| compound | space group | case | method | remark | result | experimental value |
|---|---|---|---|---|---|---|
| Ga4In2PAs5 | Pmm2 | aluminum-on-gallium substitution (next to 3 As and 1 P), substitution level 1/8 | PET-OMat-S (machine-learned potential) | - | energy of substitution -0.34 eV | - |
| vacancy-ordered double perovskite rubidium hexachloropalladate | - | - | LDA | - | formation energy per atom -1.52 eV per atom | - |
| Hg2SO4 (mercury(I) sulfate) | P2/c | - | rev-vdW-DF2 | - | calculated maximum gap around the Fermi energy 1.843 eV; calculated E_gap (HOMO-LUMO) 1.843 eV | - |
| Tl5Th3 | Cmcm | gold-on-thallium substitution (site 2 of 3), substitution level 1/20 | r2SCAN | - | energy of substitution -0.78 eV | - |
| Hf2InTlO6 | Amm2 | - | MACE-MPA-0 (machine-learned potential) | - | G_Hill 22.18 GPa; VRH-averaged elastic modulus E 57.78 GPa; highest Γ-point phonon frequency of the simulation cell 771.5 cm-1; polycrystalline Poisson's ratio ν (Hill average) 0.302; isotropic aggregate VP 3.547 km/s; polycrystalline transverse sound velocity 1.888 km/s | - |
| SnGeS3Se | P3m1 | neutral Ge-on-Se antisite, 24-atom cell | PBE+D3(BJ) | - | average outward displacement of the defect's nearest neighbors 0.050 angstrom; displacement d_max of the most displaced host atom 0.334 angstrom | - |
| 1T-TiSe2 | P-3m1 | sheet, 2 layers | rSCAN | - | workfunction 5.53 eV | - |
| ordered In0.5Al0.5P0.5Sb0.5 | Pmm2 | neutral indium on the aluminum site, 32-atom simulation cell, with respect to the elemental phases | LDA | doubtful: it includes the strain energy of another functional's geometry | formation energy E_f 0.36 eV | - |
| AlGa2As3 | Imm2 | (010) face, 6.0 Å thick | HSE06@PBE | - | calculated band-gap energy 0.94 eV | - |
| Zn2MgCd3Te6 | P31m | - | PBEsol | - | formation energy per atom -0.45 eV per atom | - |
| ordered Hg0.8Zn0.2Se | R3m | (11-20) face, 8.7 Å thick | PBEsol | - | calculated lowest direct band-gap energy E_dir 0.713 eV | - |
| Co2PtPdSi2 | P-4m2 | In substituting for Pd, 1 in 4 | SCAN | - | electronic DOS in a window of about ±0.4 eV centered on the Fermi energy 0.348 states/eV per atom | - |
| VTiO4 | P-42_1m | - | PBEsol | - | a-axis lattice constant 4.562 angstrom; c-axis length 5.765 angstrom; theoretical density 4.507 g/cc; mean nearest-neighbour (NN) spacing 1.895 angstrom; minimum interatomic distance 1.870 angstrom | - |
| ordered Zr0.5Ti0.5PtSi | Pmn2_1 | (100) face, 7.7 Å thick | LDA | - | workfunction 4.44 eV | - |
| wurtzite gallium phosphide | - | (10-10) face, 13.4 Å thick | PBE | - | calculated band-gap energy 1.37 eV | GaP (wurtzite, P63mc): band gap = 2.13 eV (nanostructure, 4 K) |
| NaFeF3 (sodium iron trifluoride) | Cmcm | neutral interstitial hydrogen, 30-site supercell | HSE06 | doubtful | calculated maximum gap around the Fermi energy 1.567 eV | - |
| Au2P3 | C2/m | cadmium-on-gold substitution (2-fold site), substitution level 1/12 | PBE | - | energy of substitution 0.51 eV | - |
| BaAu2PbO4 | C2/m | (010) surface, 3.8 Å film | revPBE | - | electron affinity (EA) 4.43 eV | - |
| α-gallium(III) oxide | R-3c | - | PBE | - | calculated band-gap energy 2.21 eV | band gap = 5.1 eV (α, corundum) |
| chalcopyrite SnMgAs2 | I-42d | (110) face, 6.5 Å thick | HSE06@PBE | - | calculated lowest direct band-gap energy E_dir 1.165 eV | - |
| NbTaCN | P3m1 | - | MACE-MPA-0 (machine-learned potential) | without LO-TO splitting | highest optical phonon frequency at Γ 481 cm-1 | - |
| PbO (lead(II) oxide) | - | ultrathin sheet | PBE+D3(BJ) | - | electron affinity (EA) 2.04 eV | - |
| L12 Ru3Nb | Pm-3m | - | WC | - | electronic DOS in a window of about ±0.4 eV centered on the Fermi energy 1.112 states/eV per atom | - |
| GaSe (gallium selenide) | - | neutral selenium vacancy defect in a sheet, 36-site supercell | WC | - | electron affinity (EA) 4.51 eV | - |